Cs3Mn2O4 (P21/c): theory against experiment

Volume
- calculated, r2SCAN+U: 21.59 Å³/atom
- lab: 21.61 Å³/atom (298 K, diffraction)